ordered Ba<sub>0.5</sub>Sr<sub>1.5</sub>Zn in No. 99, uniaxial strain ∥ [001]: -1% | DFT (PBEsol) | V/N: 36.3 Å³/atom
BaCd<sub>2</sub>AgZn in No. 107 | r2SCAN meta-GGA | V/N: 25.6 Å³/atom
HfZr<sub>2</sub>Ru<sub>3</sub> in No. 123, uniaxial strain ∥ [001]: -4.5% | HSE06 hybrid DFT | V/N: 16.6 Å³/atom
GaAlNP in No. 9 | TM | V/N: 14.9 Å³/atom
Pb<sub>3</sub>ZnSTeSe<sub>2</sub> in No. 38 | MS1 | V/N: 30.1 Å³/atom
SrYSn<sub>4</sub> in No. 119 | r²SCAN+SOC | V/N: 30.6 Å³/atom
Cr3Si-type Ti<sub>3</sub>Hg | DFT (PBEsol) | V/N: 16.8 Å³/atom [measured: volume = 17.44 Å³/atom (diffraction)]
Mg<sub>6</sub>S<sub>5</sub> in No. 12 | r2SCAN meta-GGA | V/N: 18.5 Å³/atom
ZrRu<sub>6</sub>P<sub>4</sub> in No. 187 | PET-OMAD-S (machine-learned potential) | V/N: 13.4 Å³/atom
MnAg<sub>2</sub>SnTe<sub>4</sub> in No. 121 | DFT (PBEsol) | V/N: 31.3 Å³/atom
ordered Hf<sub>0.5</sub>Ti<sub>0.5</sub>O<sub>2</sub> in No. 31 | MACE-MPA-0 (machine-learned potential) | V/N: 13.1 Å³/atom
TiTaNbAl in No. 216 | r2SCAN meta-GGA | V/N: 17.1 Å³/atom